First-principles data

Within HSE06, hexagonal Hf6SnBi2 (space group P-62m, hexagonal) (+3% uniaxial strain along [0001]) is found to have a calculated Eg of 0.0 eV.
monoclinic Cs2UO2Cl4 (space group C2/m, monoclinic) (+1.5% biaxial strain in the (010) plane) was studied in PBEsol, where its calculated Eg equals 2.4 eV.
monoclinic La5Ga4 (space group C2/m, monoclinic) (on the lattice of La5Si4) was studied in HISS, where its calculated Eg equals 0.0 eV.
monoclinic C10H10At2N2Pd (space group C2/m, monoclinic) was studied in LDA (VWN), where its calculated Eg equals 1.3 eV.
orthorhombic BaRu2Ga5 (space group Immm, orthorhombic) (on the lattice of BaCo2Ga5) was studied in r2SCAN, where its calculated Eg equals 0.0 eV.
Within HSE06, trigonal Zr3NbMg2C2 (space group P-3m1, trigonal) (P3m1 order with 0% unlike pairs) is found to have a calculated Eg of 0.0 eV.
Within HSE03, Rh2ZnAuBi8 (space group I4/mmm) is found to have a calculated Eg of 0.0 eV.
Within MS-B86bl, trigonal Sc3PtZn2 (space group P-3m1, trigonal) is found to have a calculated Eg of 0.0 eV.
tetragonal CaFePdSi2 (space group I-4m2, tetragonal) was studied in PBEsol+DMFT, where its calculated Eg equals 0.0 eV.
Within HSE06, MgTaNi2 (space group P4/mmm) is found to have a calculated Eg of 0.0 eV.
Within HSE06, tetragonal TiCo2Sn (space group P4/mmm, tetragonal) (remark: doubtful) is found to have a calculated Eg of 0.0 eV.
Within HSE06, hexagonal CaMgPH (space group P63mc, hexagonal) is found to have a calculated Eg of 2.0 eV.
Within LDA (VWN), cubic MnIn12 (space group Im-3, cubic) (at 1 GPa) is found to have a calculated Eg of 0.0 eV.
Within GW (G0W0 from HSE06), monoclinic ZnAl2SnN4 (space group Pm, monoclinic) (Pm order with 62% unlike pairs) is found to have a calculated Eg of 2.1 eV.
Within HLE16, Pb3MgS4 (space group P4/mmm) is found to have a calculated Eg of 1.5 eV.
Within rVV10, trigonal HfMo2Se2Te4 (space group P3m1, trigonal) is found to have a calculated Eg of 0.0 eV.
Within HSE06+D3(BJ), monoclinic AlSI (space group P21/m, monoclinic) is found to have a calculated Eg of 2.2 eV.
Within HSE06, trigonal Ga3PAsSb (space group P3m1, trigonal) (+2% uniaxial strain along [0001]) is found to have a calculated Eg of 0.2 eV.
Experiment gives ZnV2O6 (C2/m) a band gap of 2.09 eV (powder, diffuse reflectance). Within DSH, brannerite-type ZnV2O6 (space group C2/m, monoclinic) is found to have a calculated Eg of 4.4 eV.
Within vdW-DF-C09, monoclinic Rb2SrSn2Se4 (space group C2/m, monoclinic) is found to have a calculated Eg of 0.8 eV.
Within PBEsol+D3(BJ), trigonal BaCuAlF6 (space group P312, trigonal) (at 1.5 GPa) is found to have a calculated Eg of 1.1 eV.
Sr2Sc2O5 (space group P4/mmm) was studied in HSE06, where its calculated Eg equals 3.5 eV.
tetragonal W3MoO12 (space group I4mm, tetragonal) (-1% biaxial strain in the (110) plane) was studied in HSE06, where its calculated Eg equals 1.5 eV.
monoclinic HfAl2F8 (space group C2/m, monoclinic) (-1% biaxial strain in the (010) plane) was studied in HSE06, where its calculated Eg equals 4.0 eV.